Calculated properties

crystal	symmetry	method	bulk modulus [GPa]	experiment
NiCo₂Ga₃	P4/mmm	r2SCAN	192	-
naquite (FeSi)	-	r2SCAN	245	bulk modulus 178 GPa (X-ray diffraction in a diamond anvil cell)
V7Al	Cmmm	PBEsol	182	-
In₃PAs₂	Imm2	PBEsol	59	-
ordered LaIn₀.₇₅Ga₀.₂₅	R3̄m	PBEsol	55	-
Cs4AuBr3	Cmmm	PET-OMat-S (machine-learned potential)	10	-
Sr3As2	P-3m1	PBEsol	36	-
CsKCd₂As₂	P3̄m1	PBEsol	28	-